First-principles data

Crystal	Space group	System	Theory	Result	expt.
monoclinic HfTe3 (hafnium tritelluride)	P2_1/m	(10-1) slab, Te termination above 2 Te	r2SCAN+rVV10	surface relaxation Δz of the outer Te atoms (relative to the slab center, outward positive) -0.03 Å	-
orthorhombic In1 Pd1 Sr1	Pnma	neutral palladium vacancy, under palladium-rich conditions	r2SCAN	formation energy E_f 1.49 eV	-
perovskite strontium stannate(100) surface	Pnma	O termination above SrSnO, from the bulk band edges	r2SCAN	E_vac − E_VBM 6.84 eV	SrSnO3 (Pnma): ionisation energy 8.024 eV (film, 11 nm, in situ UPS)
tetragonal Al1 Mo1 O6 Sr2(110) surface	I4/mmm	Sr2O2 termination above AlMoO4 and, on the other side, AlMoO4 termination above Sr2O2	r2SCAN+U	mean surface excess energy per unit area 1.31 J/m2; mean surface stress (fxx + fyy)/2 (tension positive) 2.4 N/m	-